DFT results

At the DFT-r2SCAN level, the (001) surface of HfZr2N3 (space group I4/mmm) (6.9 Å film) shows a workfunction of 1.94 eV.

At the DFT-r2SCAN level, the (100) facet of Hf4N3 (space group I4/mmm) (t_film = 11.2 Å) shows a workfunction of 2.78 eV.

According to DFT-PBE, the (100) facet of In2BP2As (space group I-4m2) (t_film = 7.6 Å) has a workfunction of 4.52 eV.

According to DFT-PBEsol, the (110) surface of potarite (PdHg) (space group P4/mmm) (12.7 Å film) has a workfunction of 4.57 eV.

At the WC level, the (110) facet of ZrPtGe (space group F-43m) (t_film = 6.5 Å) shows a workfunction of 3.74 eV.

At the DFT (LDA) level, the (110) facet of niobium arsenide (space group I41md) (t_film = 4.8 Å) shows a workfunction of 4.90 eV.

At the rev-vdW-DF2 level, the (100) surface of Y2Pd2Pb (space group P4/mbm) (11.6 Å film) shows a workfunction of 3.37 eV.

At the vdW-DF-cx level, a sheet of VSe2 (space group P-3m1) (1 layer) (remark: not the ground state) shows a workfunction of 5.05 eV. Measurements on VSe2 (P-3m1) find a work function of 5 eV (film, 1 layer, 300 K, synchrotron photoemission).

According to DFT (LDA), the (11-20) facet of TaNbC2 (space group P-6m2) (t_film = 7.5 Å) has a workfunction of 4.10 eV.

According to DFT-PBE, the (010) facet of SrLaPd4As4 (space group C2/m) (t_film = 6.5 Å) has a workfunction of 3.67 eV.

At the DFT-PBEsol level, the (11-20) surface of HfWN2 (space group P-6m2) (5.9 Å film) shows a workfunction of 2.55 eV.

At the DFT-r2SCAN level, a (001) slab of SnBi (thickness t ≈ 10 Å) shows a workfunction of 4.07 eV.

At the DFT-PBEsol level, the (100) facet of YCo2Ge2 (space group I4/mmm) (t_film = 3.9 Å) shows a workfunction of 4.30 eV.

According to DFT-PBEsol, the (100) surface of Au3In (space group Pmmn) (7.1 Å film) has a workfunction of 4.87 eV.

According to DFT-PBE, the (100) facet of Ga2AlNAs2 (space group I-4m2) (t_film = 7.5 Å) has a workfunction of 4.70 eV.

At the DFT-PBE level, the (110) facet of NbRuCoAl (space group P4mm) (t_film = 4.3 Å) shows a workfunction of 4.66 eV.

According to DFT (LDA), an arsenic substitutional on selenium (6-fold site) in a sheet of Sb2SeTe2 (sublattice concentration 1/4) (remark: doubtful) has a workfunction of 5.23 eV.

According to DFT-r2SCAN, a bromine substitutional on tellurium (site 1 of 2) in a sheet of MoSeTe (Br doping level: 12.5%) (remark: doubtful) has a workfunction of 4.97 eV.

According to DFT-PBEsol, a (10-10) film of Ag3In (about 8 Å thick, with Au for the outermost In) has a workfunction of 4.68 eV.

According to PBE+D3(BJ), a sheet of HfTiTe10 (space group Amm2) (1 layer) has a workfunction of 4.44 eV.

According to DFT-PBEsol, a 2D sheet of MoReS4 has a workfunction of 4.53 eV.

According to DFT-PBEsol, the (100) facet of Co2GeSi (space group P21) (t_film = 17.9 Å) has a workfunction of 4.58 eV.

According to DFT-PBEsol, the (11-20) facet of vanadium aluminum carbide MAX phase (t_film = 5.8 Å) has a workfunction of 4.01 eV.

At the DFT (LDA) level, the (001) facet of MnP-type nickel monosilicide (t_film = 13.7 Å) shows a workfunction of 4.64 eV. When NiSi (Pnma) is measured, the work function is 4.84 eV (approximate value).